Calculated properties

When η-AuSn4 in Ccce is calculated with PET-OMAD-S (machine-learned potential), the volume is 24.8 Å3/atom. When AuSn4 (Aea2) is measured, the volume is 24.84 Å³/atom (diffraction).
When a Nb2IrPdSi2(010) slab in Pmc2_1 (22.0 Å thick film) is calculated with r²SCAN+D3(BJ)-ATM, the specific surface energy is 3.10 J/m2.
We ran PET-OMat-S (machine-learned potential) on Co2Ni2Cu3 in R3m and found that its elastic stiffness c44 is 59.63 GPa and its Voigt-Reuss-Hill Poisson ratio ν_VRH is 0.314.
We ran optB88-vdW on Au2ZnAl2 in Pmmn and found that its electronic density of states near the Fermi level (within about 0.2 eV) is 0.230 states/eV per atom.
We ran DFT-r2SCAN on a (100) slab of AuGeTe4 (thickness ≈ 10 Å, indices referred to the ordered cell, Se substituted for the outermost Te) and found that its E_vac − E_F is 5.59 eV.
We ran vdW-DF on YGaN2 in P3m1 (remark: doubtful: it includes the strain energy of another functional's geometry) and found that its formation energy from the elements is -1.02 eV per atom.
When a N-on-O substitution (5-fold site) in Rb2Sb2Al2O7 in P-3m1 (1 in every 14 substituted) is calculated with DFT-r2SCAN, the total magnetization of the cell is 1 Bohr magnetons and the maximum atom-resolved spin moment is 0.585 Bohr magnetons.
We ran DFT (LDA) on the (11-20) surface of Ge3C in R-3m (7.3 Å film) and found that its electronic density of states near the Fermi level (within about 0.2 eV) is 0.371 states/eV per atom.
When CuNb2O6 in P-1 is calculated with PBEsol+DMFT (remark: not the ground state), the maximum dynamically screened moment of a d shell in the paramagnetic state is 0.845 Bohr magnetons and the maximum instantaneous local moment of a d shell is 0.941 Bohr magnetons.
We ran DFT-r2SCAN on a neutral C vacancy (site 4 of 7) in Hf3Nb3TiC7 in Cm (42-atom cell) and found that its electronic density of states near the Fermi level (within about 0.4 eV) is 0.254 states/eV per atom.
We ran DFT-PBEsol on NiSnTe4 in P2/m and found that its electronic density of states near the Fermi level (within about 0.4 eV) is 0.526 states/eV per atom.
When a Sr3In4Al2(010) slab in C2/m (9.7 Å thick film) is calculated with MACE-MPA-0 (machine-learned potential), the specific surface energy is 0.65 J/m2.
We ran r²SCAN+rVV10 on a Pb-on-Co substitution in C15 TiCo2 in Fd-3m (1 in every 16 substituted) and found that its DOS spin polarization near E_F is -31.06 %, its total magnetization of the cell is 13.97 Bohr magnetons and its maximum atom-resolved spin moment is 1.530 Bohr magnetons.
We ran optB88-vdW on B2 CoAl in Pm-3m and found that its electronic density of states near the Fermi level (within about 0.4 eV) is 0.475 states/eV per atom.
When a UBi2O6(11-20) slab in P-3m1 (5.8 Å thick film) is calculated with DFT-PBEsol, the specific surface energy is 0.49 J/m2.
When a ZrS2(100) slab in P2_1/m (14.4 Å thick film) is calculated with DFT-HSE06, the theoretical minimum direct energy gap is 2.048 eV.